{"compound": "antifluorite Na2Se", "method": "DFT (LDA)", "CBM effective mass [mₑ]": 0.22}
{"compound": "MoSi6W2", "system": "(001) film, about 10 Å thick ({100} on the underlying tetragonal axes), with Nb for the outermost W", "method": "DFT-PBEsol", "DOS within ~0.2 eV of EF [states/eV per atom]": 0.483}
{"compound": "trigonal H2Mg2O3", "space_group": "#164", "method": "SevenNet-0+D3(BJ) (machine-learned potential)", "cell volume per atom [Å3/atom]": 9}
{"compound": "Sn2NBr", "space_group": "Pmn21", "system": "sheet, 2 layers", "method": "SCAN", "ionization potential (IP) [eV]": 5.5}
{"compound": "(11-20) rhombohedral AsCd2Cl surface", "space_group": "#160", "system": "4.4 Å film", "method": "PBE+D3(BJ)", "ionization potential (IP) [eV]": 5.5}
{"compound": "(010) orthorhombic MoW3 surface", "space_group": "#65", "system": "6.7 Å film", "method": "DFT-PBE", "surface energy per unit area [J m⁻²]": 3.2}
{"compound": "orthorhombic H3PbZr", "space_group": "#63", "method": "PET-MAD-S 1.6 (machine-learned potential)", "cell volume per atom [Å3/atom]": 13}
{"compound": "trigonal C4Cs4PdPt", "space_group": "#164", "method": "DFT-PBE", "a-axis length [Å]": 5.755, "cell length c [Å]": 10.55}
{"compound": "tetragonal ScSi4Sr", "space_group": "#119", "method": "r²SCAN+rVV10", "remark": "doubtful: it includes the strain energy of another functional's geometry", "ΔEf [eV per atom]": -0.4}
{"compound": "monoclinic CdHf4Pt", "space_group": "#12", "method": "PET-MAD-S 1.6 (machine-learned potential)", "bulk modulus B0 [GPa]": 120}
{"compound": "(001) orthorhombic O2Ti surface", "space_group": "#62", "system": "13.5 Å film", "method": "DFT-PBE", "remark": "doubtful: it includes the strain energy of another functional's geometry", "surface energy per unit area [J m⁻²]": 0.6, "measured": "O2Ti (rutile, P42/mnm): mean surface energy 2.2 J/m² (calorimetry)"}
{"compound": "P", "system": "substitutional antimony (SbP) in a sheet, under +0.8% of biaxial strain in its plane, 3.12% Sb", "method": "PBE+D3", "remark": "doubtful", "CBM depth below vacuum [eV]": 4.0}
{"compound": "HfZrN2", "space_group": "Pmmn", "method": "PET-OMAD-S (machine-learned potential)", "shear modulus (VRH average) [GPa]": 148.3, "polycrystalline Young's modulus (Hill) [GPa]": 367.6}
{"compound": "(110) B1 MgO surface", "system": "11.9 Å film", "method": "PBE+D3", "CBM depth below vacuum [eV]": 2.2, "measured": "MgO (rocksalt, Fm-3m): electron affinity 0.85 eV (300 K)"}
{"compound": "2H-S2Ta", "system": "sheet, 4 layers", "method": "WC", "work function Φ [eV]": 6.0, "measured": "S2Ta (P63/mmc): work function 5.6 eV"}
{"compound": "Ga3NAs2", "space_group": "P3m1", "method": "DFT-PBEsol", "cell volume per atom [Å3/atom]": 19}
{"compound": "(010) rhombohedral Mg2Te5Zn3 surface", "space_group": "#160", "system": "6.6 Å film", "method": "PBE+U", "ionization potential (IP) [eV]": 5.6}
{"compound": "tetragonal CdHgSe4Zn2", "space_group": "#111", "method": "DFT (r2SCAN)", "remark": "doubtful: it includes the strain energy of another functional's geometry", "formation energy referenced to the P-43m phases of Zn3CdSe4 and CdHg3Se4 [meV per atom]": 6.054}
{"compound": "In2AlGaS6", "space_group": "R3", "method": "PBE+D3", "cell volume per atom [Å3/atom]": 20}
{"compound": "(11-20) rhombohedral AlGaSb2 surface", "space_group": "#160", "system": "6.6 Å film", "method": "DFT-PBEsol", "CBM depth below vacuum [eV]": 4.7}
{"compound": "Ge3Si3N8", "space_group": "R-3m", "method": "revPBE", "harmonic average of the effective mass of holes over crystal directions [mₑ]": 0.840}
{"compound": "(010) orthorhombic O4SiSn surface", "space_group": "#65", "system": "13.0 Å film", "method": "DFT-PBE", "computed minimum direct band gap [eV]": 1.413}
{"compound": "tetragonal CsH2Rb", "space_group": "#123", "method": "DFT-PBE", "one-third of the trace of the high-frequency dielectric tensor": 3.006, "n∞ (orientational average)": 1.734}
{"compound": "rhombohedral LiMnS2", "space_group": "#166", "method": "DFT-PBE", "remark": "not the ground state", "DOS within ~0.2 eV of EF [states/eV per atom]": 0.443, "average vF [10⁵ m/s]": 3.382, "spin polarization near the Fermi level [%]": 82.36, "highest spin moment of any atom [Bohr magnetons]": 3.655}